Q: What does r2SCAN+SOC give for hafnium replacing calcium in Sn₄Cu₃MgCa₂ (space group No. 21) (1 out of 6) (remark: doubtful: it includes the strain energy of another functional's geometry)?
A: The substitution energy is 2.0 eV.

Task: estimate the HSEsol result for a neutral missing sulfur atom in Ni₃Rb₂S₄ (space group No. 69) (periodic cell with 36 atoms).
Answer: computed widest gap near the Fermi level 1.697 eV and computed gap between filled and empty levels 1.697 eV

Task: estimate the HSE06 result for a Ba₂NH(11-20) slab (space group No. 164) (5.8 Å thick).
Answer: computed smallest direct gap 1.242 eV

Task: estimate the PBEsol result for arsenic replacing vanadium (12-fold site) in V₃B₂ (space group No. 127) (1 out of 18).
Answer: density of states within about 0.4 eV of the Fermi level 0.392 states/eV per atom

Q: What does vdW-DF3-opt2 give for a NbTa₄Ti₂(010) slab (space group No. 2) (18.3 Å thick)?
A: The density of states within about 0.2 eV of the Fermi level is 1.484 states/eV per atom.

Q: What does HSEsol give for a neutral gallium-on-indium antisite defect (site 2 of 3) in GaIn₂PAs₂ (space group No. 1) (periodic cell with 36 atoms)?
A: The computed widest gap near the Fermi level is 0.760 eV and the computed gap between filled and empty levels is 0.760 eV.

Task: estimate the r²SCAN result for the (110) surface of Ti6N5 (space group C2/m) (8.5 Å film).
Answer: work function 3.2 eV

Q: What does rev-vdW-DF2 give for a two-dimensional structure of BiSeBr (space group No. 186) (2-layer slab) (remark: doubtful)?
A: The ionization energy is 6.7 eV.

Q: What does LDA give for Ca₄H₆BrCl (space group No. 12) (remark: doubtful)?
A: The electron effective mass is 0.73 electron masses.

Q: What does r²SCAN give for Se substituting for Cl in Sb4O5Cl2 (space group P21/c) (1 in 8)?
A: The substitution energy is 2.5 eV.

Task: estimate the HSE06 result for tantalum replacing tellurium in a sheet of TeSe₂ (1 out of 16).
Answer: computed widest gap near the Fermi level 0.795 eV and computed gap between filled and empty levels 0.000 eV

Q: What does BEEF-vdW give for a Co₄Rh(101) slab (space group No. 139) (10.1 Å thick)?
A: The magnetic moment is 1.5 μB per atom.

Q: What does r²SCAN give for a neutral missing antimony atom (site 3 of 3) in AlGa₆Sb₇ (space group No. 146) (periodic cell with 28 atoms)?
A: The mean outward shift of the defect site's first shell of neighbours is -0.330 Å and the largest shift of a host atom is 0.395 Å.

Q: What does rSCAN give for SnGe7Se3Te5 (space group Pm)?
A: The computed widest gap near the Fermi level is 0.255 eV and the computed gap between filled and empty levels is 0.255 eV.

Q: What does PET-OMat-S (machine-learned potential) give for Sn₂IrRhBa (space group No. 119)?
A: The shear modulus (Hill average) is 28.27 GPa, the Young's modulus (Hill average) is 72.94 GPa, the elastic constant C11 is 106.8 GPa, the elastic constant C12 is 39.07 GPa, the elastic constant C13 is 43.63 GPa and the elastic constant C33 is 66.84 GPa.

Task: estimate the PBEsol result for an AgPd₅Ca₆(010) slab (space group No. 65) (14.9 Å thick).
Answer: work function 2.9 eV

Task: estimate the BEEF-vdW result for Rh₅NiPt₄Co₄ (space group No. 6) (remark: doubtful: it includes the strain energy of another functional's geometry).
Answer: energy of mixing from Co2Pt2Ni3 and Co2Pt2Rh3 in the R3m structure 1.92 meV/atom

Q: What does r²SCAN give for Sn₁₁Si (space group No. 5)?
A: The onset of strong absorption (10 per μm) is 0.895 eV, the reflectance at 589 nm is 64.08 %, the refractive index at 589 nm is 4.784, the extinction coefficient at 589 nm is 4.452, the refractive index at 193 nm is 0.616 and the extinction coefficient at 193 nm is 2.161.

Q: What does PBEsol give for gold replacing molybdenum in scheelite-type MoBaO₄ (space group No. 88) (1 out of 4)?
A: The mean distance from the doped site to its 4 nearest neighbours is 1.895 Å and the change in volume per atom is -0.549 %.

Task: estimate the PBEsol result for Cd₂MgSSe₂ (space group No. 71) (remark: without LO-TO splitting).
Answer: highest zone-center phonon 225 cm⁻¹

Task: estimate the HSEsol result for InP (space group No. 136).
Answer: computed band gap 1.4 eV
Experiment gives InP (zinc blende, F-43m) a band gap of 1.34 eV (300 K).

Q: What does PBEsol give for a neutral manganese-on-silicon antisite defect in MnCeSi (space group No. 129) (24-atom supercell, elemental reference states)?
A: The formation energy is 2.4 eV.

Q: What does PBEsol give for Ni₃PdCo₄ (space group No. 12)?
A: The magnetic moment is 1.1 μB per atom.

Q: What does HSE06+D3(BJ) give for a two-dimensional structure of Pt₂VSSe₅ (space group No. 8) (2-layer slab) (remark: doubtful: this k-mesh is coarse for a metal)?
A: The electron affinity is 4.9 eV.

Q: What does HSE12s give for a FeCo(110) slab (space group No. 221) (9.9 Å thick) (remark: doubtful: it includes the strain energy of another functional's geometry)?
A: The surface energy is 2.6 J/m².

Task: estimate the r²SCAN result for a neutral missing iron atom in Fe₂Mg (space group No. 227) (periodic cell with 24 atoms).
Answer: mean outward shift of the defect site's first shell of neighbours -0.019 Å and largest shift of a host atom 0.049 Å

Q: What does r²SCAN give for SrPtCuGa2 (space group P4/nmm)?
A: The formation energy is -0.7 eV per atom.

Q: What does HSE06 give for the (100) surface of Cs2AuBr7 (space group I4/mmm) (4.0 Å film)?
A: The mean distance to the nearest neighbour is 2.745 Å, the distance between the film's outermost nuclei is 3.445 Å and the shortest distance between two atoms is 2.452 Å.

Task: estimate the HSE06 result for Ag₄Pt₇IrZr₄ (space group No. 5) (far configuration).
Answer: density of states within about 0.4 eV of the Fermi level 0.312 states/eV per atom

Task: estimate the r2SCAN+D3(BJ) result for indium replacing niobium in NbLi₂O₃ (space group No. 12) (1 out of 6).
Answer: computed widest gap near the Fermi level 2.176 eV and computed gap between filled and empty levels 0.849 eV

Task: estimate the DD-PBE0 result for hexagonal GaTe.
Answer: computed widest gap near the Fermi level 0.861 eV and computed gap between filled and empty levels 0.861 eV
As measured, GaTe (P63/mmc) has a smallest direct gap of 1.45 eV (film, optical transmission).

Task: estimate the PET-OMat-S (machine-learned potential) result for hafnium replacing niobium (next to 12 Co, 1 Nb and 3 Pt) in PtCo₈Nb₃ (space group No. 156) (1 out of 9) (remark: not the ground state).
Answer: substitution energy -0.9 eV